DFT results

## LiCu$_{6}$O$_{8}$ (Pc)
DFT-r2SCAN results
density: 5.40 g/cm³
energy relative to the most stable decomposition products: 38 meV per atom
cohesive energy E$_{c}$: 4.00 eV/atom

## In$_{5}$Ga$_{3}$N$_{8}$ (P-4)
DFT-r2SCAN results
hydrogenic donor binding energy: 5.6 meV
orbit radius of a donor electron in the hydrogenic model: 100.6 angstrom
static permittivity ε$_{s}$ in the screened Coulomb potential of a point charge: 12.9

## BaCu$_{2}$O$_{4}$ (P4/mbm)
r2SCAN+U results
volume per atom: 15.9 Å³ per atom

## norbergite-type Al$_{3}$BO$_{6}$
DFT-HSE06 results
theoretical minimum direct band gap: 7.73 eV

## Ca$_{9}$As$_{2}$Se$_{6}$(2-1-12) surface (P-31m)
DFT-r2SCAN results
specific surface energy: 0.45 J/m²

## Zn$_{6}$GaZrTiO$_{4}$N$_{5}$ (Cc)
DFT-HSE06 results
enthalpy of formation: -1.14 eV/atom

## Sc$_{3}$Pd$_{4}$Ge (Im-3m)
DFT-r2SCAN results
magnetic moment: 0.00 μ_B/atom

## Ca$_{17}$CuMo$_{5}$ReO$_{36}$(0 0 1) surface (P1)
DFT-r2SCAN results
remark: may be polar
specific surface energy: 1.04 J/m²

## RbTa2W2N5 (P-6m2)
DFT-r2SCAN results
magnetic moment: 0.00 μ_B/atom

## LiAl$_{5}$As$_{4}$Se$_{2}$ (Pmc2$_{1}$)
r2SCAN+rVV10 results
density: 3.64 g/cm³
energy relative to the most stable decomposition products: 8 meV per atom
cohesive energy E$_{c}$: 3.98 eV/atom

## Ba$_{2}$ZnTeF$_{4}$ (Pm)
DFT-r2SCAN results
density: 5.39 g/cm³
cohesive energy E$_{c}$: 4.59 eV/atom

## DyLuCu$_{2}$O$_{4}$ (P2/m)
DFT-r2SCAN results
splitting between the spin-up and spin-down conduction band minima: 0.00 eV
interband spacing to the next-higher band at the electron band edge: 0.99 eV
minimum VB1–VB2 splitting over states near the VBM: 0.01 eV
m$_{h}$* along the lightest direction: 2.19 m_0
effective hole mass m$_{h}$* along the direction of largest mass: 8.58 m_0
energy separation between the VBM and the opposite-spin valence band edge: 0.00 eV

## SrB$_{5}$C$_{2}$N$_{2}$H$_{3}$ (Cmc2$_{1}$)
r2SCAN, without spin-orbit coupling, over all directions results
electron band mass: 0.56 m_0

## NiMnO$_{3}$(0 0 1) surface (C2/m)
the study of adsorption in HSE06+D4 (starting from r2SCAN's structures) results
HSE06-D4 adsorption energy of OH: 0.64 eV

## Nb$_{3}$VO$_{10}$ (C2/c)
DFT-r2SCAN results
magnetic moment: 0.00 μ_B/atom

## Co3Ga4 (Cmmm)
DFT-r2SCAN results
site magnetic moment (max.): 0.70 μ_B
magnetization: 0.02 T
absolute value of the spin polarization at E$_{F}$: 1 %

## Ti4NbN5 (I4/m)
DFT-r2SCAN results
theoretical band gap: 0.00 eV

## CuCd$_{2}$ZnS$_{4}$ (I-42m), V$_{Cu}^{0}$ defect
DFT-r2SCAN results
change in total supercell magnetisation on introducing a vacancy: 0.69 μ_B

## PdW$_{2}$N$_{3}$ (P-6m2)
DFT-PBEsol results
bulk elastic modulus: 318 GPa

## Ta$_{35}$WN$_{18}$(1 1 2) surface (Cm)
DFT-PBEsol results
specific surface energy: 3.23 J/m²

## YbWO$_{4}$ (Pbcn)
DFT-r2SCAN results
Wulff-averaged surface energy: 0.74 J/m²
flatness of the Wulff polyhedron: 1.01
elongation of the Wulff shape: 1.01
sphericity of the equilibrium crystal shape: 0.89
formation energy ΔE$_{f}$ for a 5 nm crystallite: -2.778 eV/atom

## LiBeN(1 0 0) surface (Cmce)
DFT-r2SCAN results
specific surface energy: 0.36 J/m²

## Ba2V2O5 (P4/mmm)
DFT-r2SCAN results
site magnetic moment (max.): 1.27 μ_B
magnetization: 0.00 T
absolute value of the spin polarization at E$_{F}$: 0.00 %
magnetic energy difference ΔE = E$_{other}$ − E$_{FM}$ (lowest-energy other order): -39 meV per magnetic atom

## HfO$_{2}$ (R-3)
DFT-r2SCAN results
volume per atom: 12.4 Å³ per atom
measured: HfO2 (P21/c): volume 11.53 Å³/atom (diffraction)

## NbGaGe (Fdd2)
r2SCAN+rVV10 results
shear modulus G: 105 GPa
Young modulus: 256 GPa

## LaP5 (P21/m)
DFT-r2SCAN results
enthalpy of formation: -0.69 eV/atom

## Sr3VO5 (P4/ncc)
DFT-r2SCAN results
density: 4.68 g/cm³
energy relative to the most stable decomposition products: 40 meV per atom
cohesive energy E$_{c}$: 5.68 eV/atom

## Zn2SiO4 (R-3), interstitial H
r2SCAN, against HSE06's band edges results
donor transition level below the conduction band minimum: 0.78 eV
acceptor ionisation energy (E$_{A}$ − E$_{V}$): 4.05 eV
deepest defect level measured from the nearest band edge: 0.78 eV
formation energy of H_i⁺ at the VBM relative to H$_{2}$ gas: -1.99 eV

## Tl2Ba5Mn5(SO4)12 (P1), (1-10) surface
r2SCAN+U results
remark: may be polar
specific surface energy: 0.42 J/m²

## RhPd3Bi8 (R-3), (02-21) surface
r2SCAN+rVV10 results
specific surface energy: 0.87 J/m²

## La$_{3}$YO$_{6}$ (Ibca)
r2SCAN+U ΔSCF, scaled to measurement results
estimated lowest 4f→5d absorption energy of Ce³⁺: 2.30 eV

## HfZr$_{2}$CN$_{2}$ (Immm)
DFT-r2SCAN results
magnetic moment: 0.00 μ_B/atom